Simulation summary

Calculations on CNZr2 in P4mm with RPBE (remark: doubtful: it includes the strain energy of another functional's geometry) yield a formation energy per atom of -1.29 eV per atom.

Calculations on Al2GaN6Sc3 in Cm with GGA-PBE (remark: doubtful: it includes the strain energy of another functional's geometry) yield a formation energy per atom of -1.31 eV per atom.

With r²SCAN, we obtain for modified-fluorite ruthenium(IV) oxide a formation energy per atom of -1.12 eV per atom. Experimentally, RuO2 (P42/mnm) has a formation enthalpy of -305.1 kJ/mol (298 K, Kubaschewski thermochemical tables).

Calculations on Se2SnZn in R-3m with rev-vdW-DF2 yield a formation energy per atom of -0.44 eV per atom.